First-principles data

intermetallic ScIr2Ga (Fm-3m), ε_biax = +2% in the (110) plane; SCAN+rVV10; density of states within about 0.2 eV of the Fermi level 0.117 states/eV per atom; energy relative to the unstrained cell 14.11 meV/atom; mean in-plane stress, positive in tension 7.591 GPa
wurtzite beryllia, ε_biax = +1% in the (10-10) plane; r2SCAN; volume 7.0 Å³ per atom [measured: unstrained BeO (P63mc): volume 6.90 Å³/atom (diffraction)]
Zr4Mo (I4/m); PBEsol; resistivity times mean free path, ρλ (in the basal plane) 9.892 10⁻¹⁶ Ω m²; resistivity times mean free path, ρλ (along c) 7.485 10⁻¹⁶ Ω m²; Poisson's ratio (Hill average) 0.333; longitudinal speed of sound in a polycrystal 4.608 km/s; transverse speed of sound in a polycrystal 2.308 km/s; elastic Debye temperature 281.2 K
strontium calcium arsenide (SrCa2As2) (P-3m1); N12-SX; calculated band gap 2.16 eV
Re4S3Se5 (P3m1); HSE06+D3(BJ); calculated band gap 0.00 eV
sodium silver bismuth chloride (NaAg2BiCl6) (R3); LDA (remark: doubtful); hole mass (harmonic mean over directions) 1.647 m_e
magnesium zinc selenide (MgZn4Se5) (I-4m2); r²SCAN+D4; mean electron mass 0.14 electron masses
4H-zinc sulphide (P6_3mc); GLLB-SC; calculated smallest direct gap 3.570 eV [measured: band gap 3.85 eV (4H)]